First-principles data

* Cu₃TaSe₄ (P4̄3m, No. 215): PET-OMat-S (machine-learned potential) cell volume per atom 23.3 Å^3/atom
* NbP (I4₁md, No. 109): SevenNet-0 (machine-learned potential) c44 62.34 GPa, Poisson's ratio from the Hill-averaged bulk and shear moduli 0.330, isotropic aggregate VP 6.532 km/s, shear sound speed (polycrystalline) 3.288 km/s, Debye temperature from elastic constants 433.9 K [experiment: C44 = 109 GPa (tetragonal non-centrosymmetric, single crystal, 77 K, ultrasound pulse-echo)]
* ordered In₀.₅Ga₀.₅S (P3m1, No. 156): MACE-MPA-0+D3(BJ) (machine-learned potential) K0 30 GPa
* TiN: DFT (PBEsol) (remark: without LO-TO splitting) highest Γ-point phonon frequency 537 cm⁻¹
* Mn₂PdCdSb₂ (R3m, No. 160): DFT (PBEsol) (remark: not the ground state) ρ_calc 7.399 g/cm³, average nearest-neighbor distance 2.667 Å, lattice parameter along the a axis 4.456 Å, unit-cell edge length c 22.40 Å, mean distance between the palladium site and the 8 closest atoms 2.677 Å
* RuCo₃Si₄ (R3, No. 146), [0001], [11̄00] shear strain component = +4.5%: PET-OMat-S (machine-learned potential) strain-induced change in total energy 7.665 meV/atom, σ_shear 4.782 GPa
* CoNiO₄, 2D slab, ε = +2% along the shortest lattice translation, zero transverse strain: WC total magnetic moment per atom 0.16 Bohr magnetons per atom
* TiTaAl2 (P3m1), +2.4% biaxial strain in the (0001) plane: SevenNet-l3i5 (machine-learned potential) strain-induced change in total energy 6.446 meV/atom, mean in-plane stress (negative in compression) 2.558 GPa
* Ag: DFT (PBE) cell volume per atom 17.8 Å^3/atom [experiment: volume = 16.87 Å³/atom (diffraction)]
* SnMgTe₂ (P6̄m2, No. 187): PBE+D3(BJ) formation enthalpy -0.29 eV/atom
* chalcopyrite AgGaSe₂: DFT (PBEsol) lattice parameter along the a axis 5.916 Å, unit-cell edge length c 11.10 Å, ρ_calc 5.735 g/cm³, average nearest-neighbor distance 2.469 Å, shortest Ga–X distance (X in the first shell) 2.426 Å, largest Ga–ligand distance in the first coordination shell 2.426 Å [experiment: a = 5.985, c = 10.9 Å (chalcopyrite, 298 K), density = 5.84 g/cm³ (chalcopyrite, X-ray)]
* wurtzite AlAs, using the GaAs cell parameters: PBE0@PBE calculated lowest direct bandgap 3.201 eV [experiment: unstrained AlAs (F-43m): smallest direct gap = 3.0 eV (298 K)]
* LiBeAs (P6₃/mmc, No. 194): r2SCAN meta-GGA calculated lowest direct bandgap 2.317 eV
* ordered GaP₀.₈As₀.₂ (R3m, No. 160): PET-OMat-S (machine-learned potential) polycrystalline shear modulus in the Voigt-Reuss-Hill approximation 47.14 GPa, polycrystalline Young's modulus (Hill) 116.1 GPa, c11 142.3 GPa, c12 41.41 GPa, c13 32.12 GPa, c33 152.9 GPa
* ordered Ta₀.₅Nb₀.₅As₀.₅P₀.₅ (Pmm2, No. 25): DFT (PBE) (remark: doubtful) DOS within ~0.2 eV of EF 0.143 states/eV per atom
* GaAlNP (P3m1, No. 156), uniaxial strain ∥ [112̄0]: -1%: DFT (PBEsol) strain-induced change in total energy 0.672 meV/atom, applied uniaxial stress (σ > 0 for tension) -1.250 GPa
* InCu₇O₄ (C2/m, No. 12): DFT (PBEsol) lattice parameter along the a axis 6.283 Å, cell length b 5.912 Å, unit-cell edge length c 9.130 Å, ρ_calc 6.221 g/cm³, average nearest-neighbor distance 1.877 Å, β angle of the conventional unit cell 101.0 °
* AlNbO₄ (P4̄m2, No. 115): DFT (PBEsol) (remark: doubtful) directional harmonic mean hole mass ⟨1/mh*⟩⁻¹ 1.026 m_e
* ordered In₀.₅Al₀.₅P₀.₅Sb₀.₃₇₅As₀.₁₂₅ (R3m, No. 160), +1% equibiaxial strain in (0001): PET-MAD-S 1.6 (machine-learned potential) cell volume per atom 27.0 Å^3/atom
* Zr₃GeO₈ (C2/m, No. 12): MS2 directional harmonic mean hole mass ⟨1/mh*⟩⁻¹ 2.037 m_e
* ordered Sn₀.₅Ge₀.₅O (Pmc2₁, No. 26): rev-vdW-DF2 CBM effective mass 0.41 m_e
* ordered In₀.₇₅Ga₀.₂₅Sb (P4̄3m, No. 215): DFT (PBE) (remark: doubtful; without LO-TO splitting) highest Γ-point phonon frequency 182 cm⁻¹
* Ge₅Sn (Imm2, No. 44): DFT (PBE) calculated band gap 0.00 eV
* alpha-Co, hexagonal close-packed starting structure: SevenNet-l3i5 (machine-learned potential) cell volume per atom 10.8 Å^3/atom [experiment: volume = 11.08 Å³/atom (diffraction)]